First-principles data

crystal & space group & method & electronic density of states near the Fermi level (within about 0.2 eV) [states/eV per atom] & average Fermi velocity [10⁵ m/s] & spin polarization near the Fermi level [%] & maximum atom-resolved spin moment [μB] & experiment \\
\hline
MnPtSb & F-43m & revPBE & 0.342 & 6.771 & 48.98 & 3.979 & ordered moment 4.02 μB (for Mn, XMCD sum rules) \\